CoCu2Ni (Cmmm) by revPBE => net spin moment 0.53 Bohr magnetons per atom
Co (Fm-3m) by DFT-PBE => net spin moment 1.65 Bohr magnetons per atom [experiment: saturation moment per atom = 1.8 μB (fcc)]
CuO6WZr (P42nm) by LDA+U => net spin moment 0.11 Bohr magnetons per atom
L12 MnNi3 (Pm-3m) by DFT-PBE => net spin moment 1.20 Bohr magnetons per atom [experiment: saturation moment per atom = 1.02 μB (atomically ordered)]
zinc-blende NV (F-43m) by DFT (LDA) => net spin moment 0.00 Bohr magnetons per atom
Co2Fe3V3 (P-4m2) by DFT (LDA) => net spin moment 0.96 Bohr magnetons per atom
Li8O6V (R-3), +1% biaxial strain in the (0001) plane by SCAN => net spin moment 0.07 Bohr magnetons per atom
Ba2NbO6Ru (P4/mmm) by DFT-PBEsol => net spin moment 0.10 Bohr magnetons per atom
AlEuGe2Pt (Imm2) by DFT-r2SCAN => net spin moment 1.36 Bohr magnetons per atom
L12 Fe3Pt by DFT-PBE => net spin moment 2.10 Bohr magnetons per atom [experiment: saturation moment per atom = 2.2 μB (Cu3Au (L1_2) type, ordered, extrapolated to 0 K, magnetization)]
MnNbS4 (Amm2), +0.8% biaxial strain in the (100) plane by DFT-PBE => net spin moment 0.00 Bohr magnetons per atom
K2MnNa4O5 (Cmcm) by PBE+U => net spin moment 0.25 Bohr magnetons per atom
fcc Ni, -1% biaxial strain in the (111) plane by DFT-r2SCAN => net spin moment 0.71 Bohr magnetons per atom [experiment: unstrained Ni (Fm-3m): saturation moment per atom = 0.606 μB (at absolute zero)]
Bi2MnTi5 (I4/mcm) by DFT-PBE => net spin moment 0.00 Bohr magnetons per atom
NaO4V2 (Pmmn) by PBE+U => net spin moment 0.43 Bohr magnetons per atom
F6FeKV (Imma) by DFT-r2SCAN => net spin moment 0.00 Bohr magnetons per atom
Cu2MnSiTe4 (I-42m), at 4 GPa by revPBE => net spin moment 0.60 Bohr magnetons per atom
LaMnRuSi2 (I-4m2), -1.5% uniaxial strain along [100] by DFT-r2SCAN => net spin moment 0.53 Bohr magnetons per atom
MnN2O6 (Pa-3) by DFT-PBEsol => net spin moment 0.56 Bohr magnetons per atom
Ba2FeO6Ta (P4/mmm), at 12 GPa by DFT-PBE => net spin moment 0.37 Bohr magnetons per atom
CrGe2O7Rb3 (P63/mmc) by PBE+U => net spin moment 0.23 Bohr magnetons per atom
grattarolaite (Fe3O7P) (R3m), -1.5% biaxial strain in the (0001) plane by HSEsol (remark: not the ground state) => net spin moment 1.36 Bohr magnetons per atom
FeCoB2 (P21/m) by revTPSS => net spin moment 0.27 Bohr magnetons per atom
AlLa2MnO6 (P4/mmm), at 4 GPa by DFT-PBE => net spin moment 0.35 Bohr magnetons per atom
Li3Co4O4F3 (I4/mmm), +2% biaxial strain in the (001) plane, other dimensions held by DFT-PBE => net spin moment 0.85 Bohr magnetons per atom
MnS (P63/mmc), at 7.5 GPa by DFT-r2SCAN => net spin moment 0.00 Bohr magnetons per atom
Co2Si (Pnma) by DFT-PBEsol => net spin moment 0.14 Bohr magnetons per atom
Br2Fe2O5Sr3 (I4/mmm), +1.5% biaxial strain in the (001) plane by r²SCAN+rVV10 (remark: not the ground state) => net spin moment 0.80 Bohr magnetons per atom
CrCuP2S6 (C2) by rev-vdW-DF2 => net spin moment 0.30 Bohr magnetons per atom
AsMn2Na2Sb (P4mm), -1.2% uniaxial strain along [110] by DFT-PBE => net spin moment 0.00 Bohr magnetons per atom
FeNi (C2/m), +3% uniaxial strain along [010], other dimensions held by PW91 => net spin moment 1.61 Bohr magnetons per atom [experiment: unstrained Fe0.5Ni0.5 (alloy, Fm-3m): saturation moment per atom = 1.69 μB (experimental value quoted from Swartzendruber et al.)]
NiO8Cl2, sheet by HSEsol => net spin moment 0.18 Bohr magnetons per atom